Simulation summary

When Fe2 Ni3 Ru1 (P4/mmm, no. 123) is calculated with GGA-PBEsol, the net magnetic moment is 1.18 μB per atom.
We ran GGA-PBEsol on a slab cut parallel to the (0001) plane of Al2 O3 (thickness ≈ 11 Å, Sc substituted for the outermost Al) and found that its ionization potential is 3.03 eV.
We ran r²SCAN on a neutral missing germanium atom (site 6 of 6) in Ge2 Si1 Sn1 (P3m1, no. 156) (36 atoms per supercell, pure elements as reference) (remark: doubtful: it includes the strain energy of another functional's geometry) and found that its formation energy is 1.86 eV.
We ran PBE+D3(BJ) on a neutral missing tungsten atom in Mo1 Se4 W1 (P-6m2, no. 187) (periodic cell with 24 atoms) and found that its mean outward shift of the defect site's first shell of neighbours is -0.036 Å and its largest shift of a host atom is 0.053 Å.
We ran GGA-PBE on an indium dopant on a molybdenum site (site 2 of 2) in Mo1 N2 W1 (P3m1, no. 156) (12.5% In doping) and found that its density of states within about 0.4 eV of the Fermi level is 0.372 states/eV per atom.
We ran DFT-LDA on Si substituting for Ga (site 2 of 2) in GaSe (P-6m2) (1 in 16) (remark: doubtful: it includes the strain energy of another functional's geometry) and found that its substitution energy is 1.62 eV.
When a sheet of Cu2Sb2Se5 (P-3m1) (2 layers) is calculated with PBEsol+D3(BJ), the work function is 4.73 eV.
We ran MACE-MPA-0 (machine-learned potential) on Ni1 W1 (P4/mmm, no. 123) and found that its formation energy is 0.06 eV per atom.
When a neutral missing phosphorus atom (site 3 of 4) in Al3 As2 In3 P4 (Cm, no. 8) (periodic cell with 36 atoms) is calculated with GGA-PBEsol (remark: doubtful), the net spin moment of the cell is 0.224 μB and the largest spin moment on one atom is 0.025 μB.
When Co1 Ni2 S2 Sn2 (C2/m, no. 12) is calculated with DFT-LDA (remark: doubtful: the smearing may have much effect on the result), the density of states within about 0.4 eV of the Fermi level is 0.636 states/eV per atom and the largest spin moment on one atom is 0.000 μB.
We ran PET-OMAD-S+D3(BJ) (machine-learned potential) on Hf1 S2 Se2 Zr1 (Cm, no. 8) and found that its volume is 21.5 Å³ per atom.
When a gallium dopant on a gold site in Au1 Zr2 (I4/mmm, no. 139) (site fraction 1/9) is calculated with r²SCAN (remark: doubtful: it includes the strain energy of another functional's geometry), the substitution energy is 0.48 eV.
We ran HSE06@PBE on an isolated sheet of S3 Se1 Sn2 (Pmc21, no. 26) (1-layer) (remark: doubtful) and found that its ionization potential is 6.72 eV.
We ran r²SCAN on the (100) surface of LiBaGaP2 (I-4m2) (7.9 Å film) and found that its calculated band gap is 0.15 eV.
When Ga1 In1 Mg1 O4(11-20) surface (R3m, no. 160) (5.0 Å thick) is calculated with DFT-LDA, the ionization potential is 6.09 eV.
We ran PET-OMat-S (machine-learned potential) on Al1 Ga2 In1 Sb4(11-20) surface (R3m, no. 160) (6.6 Å thick) and found that its surface energy is 0.44 J/m².
We ran PBE+rVV10L on an isolated sheet of 1T-TiSe2 (number of layers: 5) and found that its density of states within about 0.2 eV of the Fermi level is 0.313 states/eV per atom.
We ran PBE+D3(BJ) on a sulfur dopant on a selenium site (site 4 of 4) in Hf1 Se4 Zr1 (P-3m1, no. 164) (site fraction 1/24) and found that its lattice constant a is 3.720 Å, its lattice constant c is 24.20 Å, its mean distance from the doped site to its 3 nearest neighbours is 2.539 Å and its change in volume per atom is -0.418 %.
When a neutral missing germanium atom (site 1 of 4) in Ge1 Si1 (P1, no. 1) (in the germanium-rich limit, using a cell of 32 atoms) is calculated with GGA-PBEsol, the formation energy is 3.18 eV.
Experiment gives bulk AlP (F-43m) a band gap of 2.52 eV. When cubic AlP(110) surface (13.6 Å thick) is calculated with HSE06@PBE, the calculated band gap is 1.80 eV.
When In3AlGa2N6 (P31m) is calculated with r²SCAN, the Vickers hardness (empirical estimate) is 11.60 GPa, the longitudinal speed of sound in a polycrystal is 6.537 km/s, the transverse speed of sound in a polycrystal is 3.518 km/s and the elastic Debye temperature is 493.9 K.
When the (100) surface of YMnAl (P4/nmm) (10.5 Å film) is calculated with r²SCAN, the net magnetic moment is 1.04 μB per atom.
We ran SevenNet-l3i5 (machine-learned potential) on Mg1 S4 Te2 Zn5 (P3m1, no. 156) and found that its elastic constant C11 is 72.84 GPa, its elastic constant C12 is 40.56 GPa, its elastic constant C13 is 35.13 GPa, its elastic constant C33 is 105.3 GPa and its elastic constant C44 is -5.38 GPa.
In the lab, ScAlO3 (Pnma) shows a volume of 9.30 Å³/atom (293 K, diffraction). We ran GGA-PBEsol on ScAlO3 (R3c) and found that its volume is 9.7 Å³ per atom.